DFT results

compound, symmetry, system, method, remark, result, expt.
IrNi3Si4, R3, "neutral Si vacancy (next to 2 Ir, 5 Ni and 6 Si), 32-atom cell, from the pure elements", r2SCAN, -, energy of formation -0.4 eV, -
intermetallic InBi(101) surface, P4/nmm, d_slab = 13.8 Å, PBEsol, -, mean nearest-neighbour (NN) spacing 3.087 Å; extent of the slab's atomic coordinates along the surface normal 11.51 Å; min. internuclear distance 3.049 Å, -
intermetallic NaBaHgBi(110) surface, F-43m, d_slab = 8.5 Å, PET-MAD-S 1.6+D3(BJ) (machine-learned potential), -, γ_surf 0.5 J/m^2, -
L12 VCo3, -, "Ir-for-Co substitution, 1 in every 24 substituted", WC, -, electronic density of states near the Fermi level (within about 0.4 eV) 0.990 states/eV per atom, -
Al8C3N4, R-3m, "P substituting for C (6-fold site), 1 in 9", HSE06, -, electronic density of states near the Fermi level (within about 0.4 eV) 0.100 states/eV per atom, -
intermetallic Nb2Fe, I4/mcm, "Mn-for-Fe substitution, 1 in every 8 substituted", MS-PBEl, doubtful: it includes the strain energy of another functional's geometry, energy of substitution 0.4 eV, -
Sn2AsTe, R3m, -, PBEsol, -, incompressibility 46 GPa, -
Mn4GeS8(001) surface, F-43m, d_slab = 9.3 Å, r2SCAN, -, mean nearest-neighbour (NN) spacing 2.329 Å; extent of the slab's atomic coordinates along the surface normal 7.807 Å; min. internuclear distance 2.287 Å, -
Ga3NPAs, P3m1, "neutral H interstitial, periodic cell with 48 atoms", MS-B86bl, "doubtful: the moment doesn't fit the electron count, so bands are partly filled on this k-mesh", total magnetic moment per cell 0.557 μ_B; largest atomic spin magnetic moment 0.064 μ_B, -
intermetallic GdIn, R-3m, -, PBEsol, -, volume per atom 26 Å^3/atom, GdIn (P4/mmm): volume = 26.70 Å³/atom (diffraction)
intermetallic Zr3Ti2Zn, P4/mmm, -, HSE06, -, electronic density of states near the Fermi level (within about 0.2 eV) 0.975 states/eV per atom, -
intermetallic W4Mo3(001) surface, C2/m, d_slab = 5.2 Å, PBEsol, -, electronic density of states near the Fermi level (within about 0.2 eV) 1.154 states/eV per atom, -
intermetallic MnFeGa12, Amm2, "Al-for-Ga substitution (next to 1 Fe and 10 Ga), 1 in every 24 substituted", HSE06, doubtful: it includes the strain energy of another functional's geometry, energy of substitution -0.3 eV, -
scandium titanium nitride Sc3TiN4, Cmmm, "C-for-N substitution (next to 5 Sc and 1 Ti), 1 in every 16 substituted", HSE06, -, electronic density of states near the Fermi level (within about 0.4 eV) 0.131 states/eV per atom, -
lithium chromium chloride Li5CrCl8, Cmmm, "neutral vacancy on the Li sublattice (site 2 of 2), periodic cell with 28 atoms", PBEsol, -, total magnetic moment per cell 5 μ_B; largest atomic spin magnetic moment 2.368 μ_B, -
lutetium thallium sulfide LuTlS2, R-3m, "In-for-Tl substitution, 1 in every 7 substituted", r2SCAN, -, lattice parameter along the a axis 3.925 Å; cell length c 22.54 Å; average of the 6 shortest interatomic distances from the doping site 3.212 Å; relative change in volume per atom -0.222 %, -
strontium titanium oxide SrTiO3, R-3, "(11-20)-oriented surface, d_slab = 5.4 Å", r²SCAN+D3(BJ)-ATM+SOC, doubtful: it includes the strain energy of another functional's geometry, γ_surf 0.8 J/m^2, -
magnesium copper zinc oxide MgCu2Zn3O6, P31m, -, SevenNet-0 (machine-learned potential), -, volume per atom 12 Å^3/atom, -
SrZnOTe, Cmc21, "(100) surface, 6.4 Å film", HISS, -, calculated E_g (direct) 3.493 eV, -
Mn3GeC, I4/mcm, "O-for-C substitution, 1 in every 8 substituted", PBEsol, doubtful, lattice parameter along the a axis 5.191 Å; cell length c 7.835 Å; average of the 6 shortest interatomic distances from the doping site 1.937 Å; relative change in volume per atom -0.672 %, -
WMo2Co2, I4mm, -, PBEsol, -, "single-crystal elastic constant C13 154.2 GPa; single-crystal elastic constant C33 476.9 GPa; single-crystal elastic constant C44 110.6 GPa; largest atomic spin magnetic moment 0.875 μ_B; ν (Hill average) 0.307; speed of sound (longitudinal, polycrystalline) 5.554 km s⁻¹", -
BiSF, -, "O-for-S substitution in a sheet, dopant: O, 8.33%", MS0, doubtful, E_vac − E_CBM 5.0 eV, -
ThCr2Si2-type LaCo2P2(101) surface, -, d_slab = 10.6 Å, LDA, -, net magnetic moment μ 0.0 μB per atom, -
NaO4I(001) surface, C2/c, d_slab = 11.7 Å, PBEsol, -, γ_surf 0.2 J/m^2, -
LaPt2AlSi, P4/nmm, "neutral Al-on-Pt antisite (5-fold site), 40-atom cell", WC, -, electronic density of states near the Fermi level (within about 0.4 eV) 0.616 states/eV per atom, -
tungsten vanadium tin sulfide W2VSnS8, Imm2, -, LDA, doubtful: it includes the strain energy of another functional's geometry, ΔE_f -0.7 eV/atom, -
In3GaPAs3, P3m1, "Te substituting for As (next to 3 Ga and 1 In), 1 in 12", PBEsol, doubtful, energy of substitution 0.3 eV, -
In3Ga2P4As, I-4m2, "Cd substituting for In (next to 2 As and 2 P), 1 in 9", MACE-MPA-0 (machine-learned potential), -, energy of substitution 0.2 eV, -
Ca2LaCu, P4mm, "Ag substituting for Cu, 1 in 8", PBEsol, -, electronic density of states near the Fermi level (within about 0.4 eV) 1.147 states/eV per atom, -
intermetallic MnPt8, I4/mmm, -, r2SCAN, -, net magnetic moment μ 0.6 μB per atom, -
beryllium lead antimonide BePbSb2, I-42d, -, PET-OMAD-S (machine-learned potential), -, incompressibility 46 GPa, -
intermetallic Ba4Au3(10-11) surface, R-3m, d_slab = 9.4 Å, PBEsol, -, E_vac − E_F 2.4 eV, -